Simulation summary

compound  space group  case  theory  remark  result  experiment
SnSi3C2Ge2  Cm  (001)-plane biaxial strain: +0.5%  DFT (r2SCAN)  -  a-axis length 11.70 Å; lattice parameter b 3.639 Å; cell length c 6.317 Å; density 4.660 g/cm³; mean distance to the closest neighbouring atom 2.062 Å; d_min(Si–first shell) 1.899 Å  -
Pb2HfRuO6  P4/mmm  external pressure of 5 GPa  PET-OMat-S (machine-learned potential)  -  cell volume per atom 13.1 Å³ per atom  -
SiO2  Cmcm  +0.5% biaxial strain in the (100) plane  DFT (PBEsol)  -  cell volume per atom 18.7 Å³ per atom  unstrained SiO2 (P3221): volume 13.03 Å³/atom (diffraction)
Sn2PbSi  R3m  -  DFT (LDA)  -  enthalpy of formation 0.21 eV per atom  -
CuPt-ordered Ga2PAs  R3m  -  DFT (PBEsol)  -  wavenumber of the lowest-lying optical phonon at the Brillouin zone centre (negative if imaginary) 68.46 cm⁻¹  -
Li2AgGe  R-3m  at 1.5 GPa  DFT (r2SCAN)  -  cell volume per atom 14.8 Å³ per atom  Li2AgGe (R-3m) at ambient pressure: volume 15.20 Å³/atom (150 K, diffraction)
wurtzite AlAs  P6_3mc  -  r2SCAN0  -  calculated energy band gap 3.32 eV  AlAs (zinc blende, F-43m): band gap 2.2 eV (300 K)
Sn2SSe  R-3m  -  DFT (PBEsol)  -  density 5.798 g/cm³; mean distance to the closest neighbouring atom 2.902 Å; a-axis length 4.137 Å; cell length c 20.20 Å; mean Sn-site bond distance (CN = 6) 2.923 Å  -
SnPdSe4  P2/m  -  PET-OMAD-S (machine-learned potential)  doubtful: it includes the strain energy of another functional's geometry  enthalpy of formation -0.33 eV per atom  -
LaLuSc2O6  P-3m1  +1% biaxial strain in the (0001) plane  CHGNet 0.3.0 (machine-learned potential)  -  cell volume per atom 14.5 Å³ per atom  -
VNbO4  I-4m2  antiferromagnetic order between adjacent (110) planes  PBE+rVV10L  -  net magnetization 0.00 Bohr magnetons per atom  -
Sn4As3  R-3m  -  optB88-vdW  -  calculated energy band gap 0.00 eV  band gap 0 eV (laitakarite type, a metal, no gap)
InGaO3  Cm  -0.8% uniaxial strain along [001]  DFT (r2SCAN)  -  CBM effective mass 0.21 mₑ  -
NaLiTe2  P63/mmc  +1.5% biaxial strain in the (0001) plane, other dimensions held  PBEsol+D3(BJ)  -  calculated energy band gap 0.00 eV  -
WMoSe2Te2  P-6m2  -  r2SCAN+D3(BJ)  -  CBM effective mass 0.44 mₑ  -
Ca4PNbS8  C2/m  -  DFT (PBE)  -  enthalpy of formation -1.26 eV per atom  -
TiCl4  P2/c  at the lattice parameters of ZrCl4  PBE+D3(BJ)  -  wavenumber of the lowest-lying optical phonon at the Brillouin zone centre (negative if imaginary) 32.37 cm⁻¹; average high-frequency dielectric constant 3.555; long-wavelength index of refraction (isotropic average) 1.885  -
Na2CdSe2  Ibam  -  PET-OMat-S+D3(BJ) (machine-learned potential)  -  cell volume per atom 25.3 Å³ per atom  -
ZrTaSi2  Pmc2_1  -  PET-OMAD-S (machine-learned potential)  -  cell volume per atom 16.0 Å³ per atom  -
ZrTiSiGe  Pmmm  -  PET-OMAD-S (machine-learned potential)  without LO-TO splitting  highest phonon wavenumber at q = 0 (without LO–TO splitting) 307 cm⁻¹  -
Sc2GaAlO6  R3  [0001], [1-100] shear strain component = +1.5%  DFT (PBEsol)  doubtful  CBM effective mass 2.38 mₑ  -
KScZr2O6  I-42m  at the lattice parameters of KScTi2O6  DFT (r2SCAN)  -  calculated energy band gap 4.00 eV  -
zabuyelite (Li2CO3)  C2/c  (001)-plane biaxial strain: +1.6%  HSE06@PBE  -  calculated energy band gap 7.19 eV  unstrained Li2CO3 (C2/c): optical gap 7.5 eV (roughly, between 7.1 and 7.6 eV by the onset's assumed shape, at 295 K, by reflection electron energy loss spectroscopy)
Mg3ZnS3Se  Pmm2  under biaxial strain of -3% in the (001) plane, other dimensions fixed  DFT (PBEsol)  -  CBM effective mass 0.23 mₑ  -
TiNbN2  P4/mmm  -  LAK  -  electronic density of states near the Fermi level (within about 0.2 eV) 0.451 states/eV per atom  -
lithiophilite (LiMnPO4)  -  +3% strain along [001], no Poisson relaxation  DFT (r2SCAN)  not the ground state  largest atomic spin magnetic moment 4.581 Bohr magnetons  unstrained LiMnPO4 (Pnma): ordered moment 4.29 μB (for Mn)
InGa2Sb3  I-4m2  -  r2SCAN+D3(BJ)  -  cell volume per atom 30.4 Å³ per atom  -
Al5InN4As2  Cm  -  PET-MAD-S 1.6 (machine-learned potential)  -  cell volume per atom 14.6 Å³ per atom  -
PbSi3C3Sn  P3m1  -  DFT (PBE)  -  cell volume per atom 16.4 Å³ per atom  -
body-centered tetragonal Sn  I4/mmm  -3.6% [100] uniaxial strain  DFT (r2SCAN)  doubtful  E_strained − E_unstrained 4.019 meV per atom  -
matlockite (PbFCl)  -  -  HSE06@PBE  -  calculated energy band gap 4.48 eV  band gap 5.2 eV (single crystal, reflection spectroscopy)
Mg4SSeTe2  Cm  -  r2SCAN+D4  -  CBM effective mass 0.26 mₑ  -